First-principles data

Q: What does rev-vdW-DF2 give for P at a substitutional site (P_{Se}) in trigonal selenium (1 in every 27 substituted) (remark: doubtful: it includes the strain energy of another functional's geometry)?
A: The substitution energy E_sub is 0.53 eV.

Task: estimate the PBE result for the (001) surface of AgFeAs [P4/nmm] (6.1 Å film) (remark: doubtful).
Answer: electronic DOS in a window of about ±0.2 eV centered on the Fermi energy 0.573 states/eV per atom

Q: What does PBE+D3(BJ) give for monoclinic HfTiS2Se2 [Pm, No. 6]?
A: The E_f is -1.37 eV/atom.

Q: What does HSE06@PBE give for the orthorhombic Zn3SeTe2 (1 0 0) surface [Imm2, No. 44] (6.3 Å thick)?
A: The conduction band minimum below the vacuum level is 3.41 eV.

Task: estimate the rev-vdW-DF2 result for orthorhombic HfSi3O8 [Immm, No. 71] (remark: doubtful: it includes the strain energy of another functional's geometry).
Answer: E_f -2.92 eV/atom

Task: estimate the PET-MAD-S 1.6 (machine-learned potential) result for monoclinic ZnGa2Te4 (zinc gallium telluride) [C2, No. 5].
Answer: V/N 30.7 Å³ per atom

In experiments on SnSe2 (P-3m1), the volume is 25.64 Å³/atom (diffraction).
Q: What does PBE+D3(BJ) give for 1T-tin diselenide [P-3m1, No. 164]?
A: The V/N is 25.6 Å³ per atom.

Q: What does r2SCAN+rVV10 give for a free-standing 2D crystal of monoclinic In3GaSe3S [Pm, No. 6] (1-layer)?
A: The cleavage energy is 0.25 J m⁻².

Q: What does PBEsol give for a (110) slab of TiTaSi4 (thickness: approx. 8 Å, indexing: ordered cell, substitution: Al for outermost Si)?
A: The electronic DOS in a window of about ±0.2 eV centered on the Fermi energy is 0.506 states/eV per atom.

Task: estimate the B3LYP result for a neutral vacant Pb site (Va_{Pb}) (site 1 of 2) in triclinic KNaLi6Pb2O8 [P1, No. 1] (36-atom supercell).
Answer: calculated maximum gap around the Fermi energy 2.096 eV, calculated electronic gap between occupied and empty levels 2.096 eV, net spin magnetisation per cell 4 Bohr magnetons and largest single-site spin moment (m_max) 0.771 Bohr magnetons

Task: estimate the PBEsol result for the (010) surface of Sn2GeSi [Cm] (11.0 Å film).
Answer: average nearest-neighbour interatomic distance 2.628 Å, film thickness measured between the outermost atomic centers 8.587 Å and smallest interatomic separation 2.487 Å

Task: estimate the SevenNet-0 (machine-learned potential) result for the (0 1 0) surface of orthorhombic Au2O3 (gold(III) oxide) [Fdd2, No. 43] (9.6 Å thick).
Answer: specific surface energy 0.69 J m⁻²

Q: What does HSE06 give for trigonal CdHgZnS3 [P3m1, No. 156] (+2% biaxial strain in the (0001) plane, indexed on the ordered cell)?
A: The calculated maximum gap around the Fermi energy is 1.453 eV and the calculated electronic gap between occupied and empty levels is 1.453 eV.

Task: estimate the PBEsol result for the cubic PtAg3 (1 1 1) surface [Pm-3m, No. 221] (4.6 Å thick).
Answer: workfunction 5.06 eV

Task: estimate the r²SCAN result for the rhombohedral Al2SbP (11-20) surface [R3m, No. 160] (8.2 Å thick).
Answer: conduction band minimum below the vacuum level 4.24 eV

Task: estimate the PBEsol result for the MoO2-type technetium dioxide (0 1 0) surface (9.5 Å thick).
Answer: calculated E_gap 0.00 eV

Q: What does PBE give for the orthorhombic TiVGe4 (1 1 0) surface [F222, No. 22] (6.5 Å thick)?
A: The workfunction is 4.32 eV.

Q: What does HSE06@PBE give for a neutral S-on-Pt antisite in Rb2PtS2 [Immm] (35-atom cell)?
A: The calculated maximum gap around the Fermi energy is 2.174 eV and the calculated electronic gap between occupied and empty levels is 2.174 eV.

Q: What does PBE give for the trigonal MgHgZn2O4 (11-20) surface [P3m1, No. 156] (6.7 Å thick)?
A: The average nearest-neighbour interatomic distance is 1.955 Å, the film thickness measured between the outermost atomic centers is 5.718 Å and the smallest interatomic separation is 1.860 Å.

Task: estimate the PBE result for a neutral Al-on-Ga antisite in AlGaF6 [P4/mmm] (32-atom cell, from the pure elements) (remark: doubtful: it includes the strain energy of another functional's geometry).
Answer: formation energy -3.89 eV

Q: What does LDA give for orthorhombic WMoN2 [Pnnm, No. 58]?
A: The calculated E_gap is 0.00 eV.

Task: estimate the PBE result for the orthorhombic ZrTi2N3 (0 1 0) surface [Immm, No. 71] (8.8 Å thick).
Answer: average nearest-neighbour interatomic distance 2.096 Å, film thickness measured between the outermost atomic centers 6.643 Å and smallest interatomic separation 2.023 Å

Task: estimate the PBEsol result for a neutral O vacancy (site 1 of 5) in Y2GaVO7 [Cm] (33-atom cell).
Answer: calculated maximum gap around the Fermi energy 2.349 eV and calculated electronic gap between occupied and empty levels 0.652 eV

Task: estimate the RPBE result for a free-standing 2D crystal of monoclinic Hf2ZrS6 [C2/m, No. 12] (number of layers: 2).
Answer: IP 6.19 eV

Task: estimate the SevenNet-0 (machine-learned potential) result for substitutional F on the O site (F_{O}) in tetragonal MgZnO2 [P-4m2, No. 115] (1 in every 16 substituted).
Answer: substitution energy E_sub 0.06 eV

Task: estimate the PBE result for Sb substituting for Te (next to 6 Pb) in EuPb3Te4 [Pm-3m] (25% Sb).
Answer: a-axis length 6.537 Å, average of the 6 shortest interatomic distances from the doping site 3.268 Å and ΔV_atom/V_atom -1.714 %

Q: What does r²SCAN give for W2TeSSe2 [Pm]?
A: The calculated E_gap is 0.91 eV.

Task: estimate the PBE result for rhombohedral LiGaAsI [R3m, No. 160].
Answer: C33 52.68 GPa and C44 8.56 GPa

Q: What does PBEsol give for the orthorhombic Ga3As2Sb (1 0 0) surface [Imm2, No. 44] (8.2 Å thick)?
A: The conduction band minimum below the vacuum level is 4.03 eV.

Q: What does PBE give for a neutral As vacancy in AlBAsSb [R3m] (28-atom cell, from the pure elements)?
A: The formation energy is -0.68 eV.

Q: What does WC give for HfZr2TiS4O4 [C2]?
A: The calculated E_gap is 0.56 eV.

Experiment gives PbTiO3 (P4mm) a = 3.902, c = 4.147 Å (tetragonal) and a density of 7.95 g/cm³ (tetragonal, single crystal, 293 K).
Task: estimate the PBE result for tetragonal PbTiO3 [P4mm].
Answer: a-axis length 3.839 Å, length of lattice vector c 4.782 Å, calculated density 7.141 g/cm3, average nearest-neighbour interatomic distance 1.990 Å and average distance from Pb to its 12 nearest neighbors 2.931 Å